Computed values

compound  symmetry  case  experiment  method  remark  result
trigonal Hg2ZnSb2  No. 156  -0.5% biaxial strain parallel to (0001)  -  r²SCAN  -  cell volume per atom 26.0 Å³/atom
Zn6Se4TeS  C222  -  -  SevenNet-l3i5 (machine-learned potential)  -  bulk modulus B_0 57 GPa
double perovskite Ca3WO6  -  +1% biaxial strain parallel to (100)  unstrained Ca3WO6 (P21/c): volume = 12.91 Å³/atom (diffraction)  HSE06  -  cell volume per atom 13.1 Å³/atom
tetragonal CsLiOsO4  No. 82  -  -  PBEsol  doubtful  direction-averaged optical dielectric constant 3.097; long-wavelength refractive index n_∞ averaged over polarisation directions 1.760
trigonal SiSe2  No. 164  -  -  HSE06+D3(BJ)  -  calculated smallest valence-to-conduction band gap at the same k-point 1.978 eV; relative energy vs. the I-42d polymorph 50.92 meV atom⁻¹
hexagonal FeGa6Ge2  No. 189  -  -  PBEsol  -  ΔH_f -0.01 eV per atom
tetragonal Bi4Ge3O12  No. 139  ε = +4.5% along [110], all other strain components zero  unstrained Bi4Ge3O12 (eulytite, I-43d): band gap = 4.1 eV (298 K, approximate value)  rev-vdW-DF2  doubtful: two programs disagree under rev-vdW-DF2  calculated band gap 0.41 eV
monoclinic B2S2O9  No. 5  +1.5% (001) biaxial strain, out-of-plane dimension fixed  -  HSE06+D3  -  m_e* 0.60 m_e